First-principles data

| Crystal | Space group | Case | Method | Volume per atom [Å³ per atom] | experiment |
|---|---|---|---|---|---|
| Cu3PAs | P-6m2, No. 187 | - | PBE | 18 | - |
| D019 trititanium aluminide | - | -2.25% biaxial strain parallel to (0001) | PBE | 16 | unstrained Ti3Al (P63/mmc): volume = 16.72 Å³/atom (300 K, diffraction) |